When the (110) surface of Ta3Mo3N4 (P4mm) (4.3 Å film) is calculated with DFT (PBEsol), the computed band gap is 0.0 eV.

We ran hybrid DFT (HSE06) on a (112̄0)-oriented ScInN₂ surface (#166) (film thickness 11.5 Å) and found that its computed band gap is 1.3 eV.

We ran DFT (LDA) on a sheet of 3R-molybdenum diselenide (#160) (1-layer slab) and found that its computed band gap is 1.6 eV. Experimentally, MoSe2 (3-layer polytype, R3m) has an optical gap of 1.4 eV (nanostructure, 2 layers, 4 K, photoluminescence).

We ran revPBE on a (111) film of Ni₃Fe (thickness ~8 Å, Co replacing the outermost Ni atoms) and found that its computed band gap is 0.0 eV.

When yttrium indium oxide (#6) is calculated with HSEsol, the computed band gap is 3.4 eV. In experiments on YInO3 (P63cm), the band gap is 3.8 eV (powder, diffuse reflectance edge).

We ran PBE0@PBE on GeSiO₄ (#113) and found that its computed band gap is 6.0 eV.

We ran DFT (LDA) on the (11-20) surface of NaCrSe2 (R-3m) (7.6 Å film) and found that its computed band gap is 0.0 eV.

We ran HSE06@PBE on a sheet of Bi₂Sb₂SeTe₅ (#8) (1-layer slab) and found that its computed band gap is 1.1 eV.

When the (10-10) surface of wurtzite AlN (P63mc) (8.1 Å film) is calculated with HSE06@PBE, the computed band gap is 3.8 eV. When bulk AlN (wurtzite, P63mc) is measured, the band gap is 6.2 eV (298 K).

When a sheet of 1T-TaSe2 (P-3m1) (3 layers) is calculated with LDA (VWN), the computed band gap is 0.0 eV. Experimentally, bulk TaSe2 (2H, P63/mmc) has a band gap of 0 eV (a metal, no gap).

We ran rVV10 on a (010)-oriented orthorhombic dinickel germanide surface (film thickness 7.7 Å) and found that its computed band gap is 0.0 eV.

When Li₂TaNbO₆ (#146) is calculated with DFT (PBE), the computed band gap is 3.5 eV.

We ran r2SCAN+SOC on a (110)-oriented Li₂AuGa surface (#216) (film thickness 6.5 Å) and found that its computed band gap is 0.0 eV.

We ran DFT (PBEsol) on a sheet of WMo₂S₃Se₃ (#8) (2 layers thick) and found that its computed band gap is 1.1 eV.

We ran r2SCAN+rVV10 on Si5Ge3 (P-43m) and found that its computed band gap is 0.7 eV.

We ran hybrid DFT (HSE06) on Pb₂SnSe₂Te (#44) and found that its computed band gap is 0.3 eV.